Calculated properties

| Compound | Space group | System | experimental value | Theory | Result |
|---|---|---|---|---|---|
| Ba2SbTaO6 | C2/m | - | - | B3LYP | calculated smallest direct gap 3.158 eV |
| MgCd4S4Te | I-4m2 | - | - | DFT-r2SCAN | calculated smallest direct gap 1.178 eV |
| PbHg2S3 | P3m1 | - | - | DFT-HSE06 | calculated smallest direct gap 1.297 eV |
| Cd3ZnS4 | R-3m | at a pressure of 12 GPa | - | GW (G0W0 from r²SCAN) | calculated smallest direct gap 1.085 eV; optical transition energy (median) 6.014 eV |
| AgPbOBr | P4/nmm | at 4 GPa | - | DFT-HSE06 | calculated smallest direct gap 1.557 eV |
| CsHgCoH6 | P312 | at a pressure of 3 GPa | - | DFT-HSE06 | calculated smallest direct gap 3.858 eV; directionally averaged hole effective mass (harmonic mean) 0.579 m0 |
| Mg4SiGeO8 | F-43m | +1.5% (001) biaxial strain, out-of-plane dimension fixed | - | HSE12s | calculated smallest direct gap 6.134 eV |
| Cs2PbCl5Br | I4mm | - | - | r²SCAN+D3(BJ) | calculated smallest direct gap 1.382 eV |
| Pd2PtCd2O8 | C2/m | at the lattice parameters of Pd2PtZn2O8 | - | DFT-HSE06 | calculated smallest direct gap 2.905 eV; optical transition energy (median) 6.223 eV |
| In6TaVO8 | Pmm2 | - | - | DFT-HSE06 | calculated smallest direct gap 2.234 eV |
| M'-LuTaO4 | P2/c | -1% biaxial strain in the (100) plane | - | mBJ | calculated smallest direct gap 5.586 eV |
| Cd2GeSe4 | I-4 | - | - | DFT-PBEsol | calculated smallest direct gap 0.873 eV |
| Ge2Si3 | Imma | (010)-plane biaxial strain: -1% | - | DFT-HSE06 | calculated smallest direct gap 0.852 eV |
| Na3BiAs6Se12 | P-3 | - | - | r²SCANh | calculated smallest direct gap 2.024 eV |
| Cu3Al3SiSe8 | P-4 | - | - | DFT-HSE06 | calculated smallest direct gap 2.625 eV |
| SbSe2 | C2/m | input structure in space group C2/m | - | r²SCAN+D3(BJ) | calculated smallest direct gap 0.978 eV |
| Mg7ZnO8 | R-3m | - | - | DFT-HSE06 | calculated smallest direct gap 5.419 eV |
| PbSc2ZrO6 | R32 | - | - | GW (G0W0 from PBE) | calculated smallest direct gap 3.374 eV |
| Zr3GeO8 | I-42m | at a pressure of 3 GPa | - | DFT-HSE06 | calculated smallest direct gap 6.027 eV; directionally averaged hole effective mass (harmonic mean) 1.881 m0 |
| BaGeAs2O8 | C2/m | - | - | LAK | calculated smallest direct gap 3.812 eV |
| Na4ZnAs2 | R-3m | - | - | SOGGA | calculated smallest direct gap 0.663 eV |
| brannerite-type ZnV2O6 | C2/m | - | smallest direct gap 2.6 eV (powder, diffuse reflectance) | HLE16 | calculated smallest direct gap 2.199 eV |
| C8H6N2O2Se4 | P-1 | (100)-plane biaxial strain: +1.6% | - | HSE06+D3(BJ) | calculated smallest direct gap 1.389 eV; directionally averaged hole effective mass (harmonic mean) 0.537 m0 |
| CsInSe3 | Cc | on the lattice of CsAlSe3 | - | N12-SX | calculated smallest direct gap 2.717 eV |